Simulation summary

r2SCAN gives AlIn3GaN5 (No. 160) (uniaxial strain ∥ [11-20]: -2.25%) a mean atomic volume of 13.5 Å³/atom. MACE-MPA-0 (machine-learned potential) gives Al4Co3Ag (No. 123) a mean atomic volume of 12.7 Å³/atom. MACE-MPA-0 (machine-learned potential) gives Ni2ZrSi2 (No. 139) a mean atomic volume of 13.8 Å³/atom. As measured, it has a volume of 13.61 Å³/atom (diffraction). SevenNet-0 (machine-learned potential) predicts that InBNSb (No. 156) (remark: doubtful: it relaxed to a cell whose proportions differ from the given one's by over 8%) has a mean atomic volume of 16.1 Å³/atom.